Bi2 Nb1 Ta1 (Imm2, orthorhombic) was studied in PET-OMAD-S (machine-learned potential), where its K0 equals 118 GPa.
O8 Si3 Sn1 (Immm, orthorhombic) was studied in PBEsol, where its K0 equals 255 GPa.
Cd7 S4 Se3 (R3m, rhombohedral) was studied in Stillinger-Weber (force field), where its K0 equals 58 GPa.
Fe6CoPd (Amm2) was studied in PET-OMat-S (machine-learned potential), where its K0 equals 171 GPa.
Hf1 N4 Zr3 (C2/m, monoclinic) was studied in PET-MAD-S 1.6 (machine-learned potential), where its K0 equals 210 GPa.
Cd5PbS6 (Cm) was studied in PET-OMat-S (machine-learned potential), where its K0 equals 48 GPa.
Al6 Nb1 Ta1 (Cmmm, orthorhombic) was studied in MACE-MPA-0 (machine-learned potential), where its K0 equals 161 GPa.
Within PBEsol, Hf1 O6 Pb2 Ti1 (R3m, rhombohedral) is found to have a K0 of 144 GPa.
Within SevenNet-l3i5 (machine-learned potential), C1 Mo1 N3 Ta1 Ti2 (P3m1, trigonal) is found to have a K0 of 247 GPa.
cubic antiperovskite Ca₃SnO was studied in SevenNet-l3i5 (machine-learned potential), where its K0 equals 57 GPa.
C3 Hf2 Ti1 (P-3m1, trigonal) was studied in PET-OMAD-S (machine-learned potential), where its K0 equals 230 GPa.
wurtzite CdS (P63mc) was studied in PBEsol, where its K0 equals 62 GPa. As measured, CdS (P63mc) has a bulk modulus of 59 GPa.
Be1 Cd2 Se4 Zn1 (Pmm2, orthorhombic) was studied in PET-OMat-S (machine-learned potential), where its K0 equals 52 GPa.
Co2 Fe1 Pd1 (P4mm, tetragonal) was studied in EAM (force field), where its K0 equals 173 GPa.
Within PET-OMAD-S (machine-learned potential), Cu1 In2 Sn2 (I4/mmm, tetragonal) is found to have a K0 of 52 GPa.
Na1 Pt2 S3 (R-3m, rhombohedral) was studied in MACE-MPA-0 (machine-learned potential), where its K0 equals 41 GPa.
Within PET-MAD-S 1.6 (machine-learned potential), germanium carbide (GeC) (Fm-3m, cubic) (lattice parameters set to SiC values) is found to have a K0 of 443 GPa.
Within LDA, rock-salt ZnO (Fm-3m) is found to have a K0 of 208 GPa. Experiment gives it a bulk modulus of 202.5 GPa (powder, 300 K, high-pressure X-ray diffraction).
Within PET-OMAD-S (machine-learned potential), Sn3N4 (P31c) is found to have a K0 of 128 GPa. When Sn3N4 (Fd-3m) is measured, the bulk modulus is 158 GPa (powder, high-pressure X-ray diffraction in argon).
Within MACE-MPA-0 (machine-learned potential), Mg5 S3 Se2 (R3m, rhombohedral) is found to have a K0 of 51 GPa.
barium aluminum niobate (Ba₂AlNbO₆) (Fm-3m, cubic) was studied in PBE, where its K0 equals 157 GPa.
Within r2SCAN+D3(BJ), wurtzite gallium arsenide (P6₃mc, hexagonal) is found to have a K0 of 77 GPa. Experimentally, GaAs (cubic, F-43m) has a bulk modulus of 75 GPa.
Within MACE-MPA-0 (machine-learned potential), In1 Sn5 Y2 (I4/mmm, tetragonal) is found to have a K0 of 57 GPa.
Within PET-OMat-S (machine-learned potential), NiGa2Se4 (I-42m) is found to have a K0 of 31 GPa.
Within GFN1-xTB (tight binding), In4PAs3 (P3m1) is found to have a K0 of 56 GPa.
C1 Ge3 (P3m1, trigonal) was studied in GFN1-xTB (tight binding), where its K0 equals 95 GPa.
Within PET-OMat-S (machine-learned potential), C2 Si1 Ti1 (P-4m2, tetragonal) is found to have a K0 of 173 GPa.
La2LuAlO6 (R-3) was studied in SevenNet-l3i5 (machine-learned potential) (remark: doubtful: the cell is unstable against strain in DFT), where its K0 equals 159 GPa.
SiSn (R-3m) was studied in PBEsol, where its K0 equals 61 GPa.
scandium nitride (ScN) (Fm-3m, cubic) (lattice parameters set to TbN values) was studied in PET-OMat-S (machine-learned potential), where its K0 equals 58 GPa.
rutile SnO2 (P42/mnm) was studied in PBEsol, where its K0 equals 191 GPa. Experiment gives SnO2 (P42/mnm) a bulk modulus of 205 GPa.
Cd2 Hg1 Mg1 S4 (Cm, monoclinic) was studied in MACE-MPA-0+D3(BJ) (machine-learned potential), where its K0 equals 57 GPa.